- Sr2CuP2O8 (space group C2/m): r2SCAN (remark: not the ground state) magnetic moment per atom 0.08 μ_B/atom
- La2Cu2GeSn (space group P-6m2), neutral Sn-on-Ge antisite, 24-atom cell: LDA N(E) within ~0.4 eV of E_F 0.543 states/eV per atom
- MgRhZn (space group I4/mmm): PET-OMat-S (machine-learned potential) compression modulus 84 GPa
- Y4AgZn (space group P4/mmm), (110) surface, 10.0 Å film: rev-vdW-DF2 N(E) within ~0.2 eV of E_F 1.412 states/eV per atom
- ZrMn6Ge6 (space group P6/mmm): r2SCAN N(E) within ~0.4 eV of E_F 0.345 states/eV per atom, spin polarization near the Fermi level 7.05 %, largest single-site spin moment (m_max) 2.381 Bohr magnetons [lab value: ordered moment 2.15 μB (for Mn, 2 K, neutron powder diffraction)]
- W4Ni3 (space group P1), W-site Ti (site 2 of 4), 1 in 16: r2SCAN N(E) within ~0.4 eV of E_F 0.887 states/eV per atom
- Si4CGe3 (space group I-42m), (100) surface, 5.2 Å film: PET-OMat-S (machine-learned potential) surface formation energy 1.09 J m-2
- Ca2MgAg3 (space group P-3m1): PET-OMAD-S (machine-learned potential) G_VRH 13.82 GPa, polycrystalline Young's modulus (Hill) 37.63 GPa, C11 67.25 GPa, C12 38.42 GPa, C13 29.21 GPa, C33 78.84 GPa
- Na3BrI2 (space group I4/mmm): PBEsol (remark: without LO-TO splitting) top zone-centre optical mode 162 cm⁻¹
- SrLa3Al8 (space group Cm), neutral native La interstitial, 36-atom cell, from the pure elements: r2SCAN defect formation energy 5.32 eV
- Nb2CrW2 (space group C2/m): MACE-MPA-0 (machine-learned potential) formation energy 0.01 eV atom⁻¹
- Ca3RhSn3 (space group C2/m): PBEsol calculated E_gap 0.00 eV
- W4MoS6Te4 (space group Cm): r²SCAN+D3(BJ)-ATM formation energy -0.63 eV atom⁻¹
- C11b Cr2Al, Al-site Be, 1 in 9: LAK (remark: doubtful: it includes the strain energy of another functional's geometry) substitution energy 1.01 eV
- In2CuMnS4 (space group I-42m): rMS-RPBEl N(E) within ~0.4 eV of E_F 0.344 states/eV per atom, spin polarization near the Fermi level -44.03 %, largest single-site spin moment (m_max) 4.186 Bohr magnetons
- Ti8Co2PdSb4 (space group C2), Ti-site Ta, 1 in 16: r2SCAN N(E) within ~0.4 eV of E_F 0.844 states/eV per atom
- W2ReS3Se3 (space group Cm), nanosheet, 2 layers: LDA (remark: doubtful) E_vac − E_F 3.98 eV
- 2H-YCuO2 (space group P63/mmc): DD-r²SCANH calculated largest gap near E_F 4.524 eV, calculated energy of the lowest unoccupied state relative to the highest occupied state 4.524 eV [lab value: YCuO2 (phase not stated): optical gap 3.5 eV]
- Nb8Sn(100) slab (space group I4/mmm), 9.8 Å film: r²SCAN+SOC E_vac − E_F 3.82 eV
- WMoIrAg (space group Pmm2): MACE-MPA-0 (machine-learned potential) (remark: without LO-TO splitting) top zone-centre optical mode 187 cm⁻¹
- W2Mo3S5Se5 (space group Cm), nanosheet, 2 layers: vdW-DF2 (remark: doubtful) EA 4.54 eV
- ZnTe (space group F-43m), Te-site Ge, 1 in 16: MS0 (remark: doubtful) total spin moment per cell 0.250 Bohr magnetons, largest single-site spin moment (m_max) 0.047 Bohr magnetons
- SrPb3Te4 (space group Cmmm), neutral Te vacancy (next to 5 Pb and 1 Sr), 32-atom cell, from the pure elements: r²SCAN+rVV10 (remark: doubtful: it includes the strain energy of another functional's geometry) defect formation energy 2.87 eV
- AgInBi (space group Immm), (100) surface, 8.3 Å film: r²SCAN+SOC E_vac − E_F 4.03 eV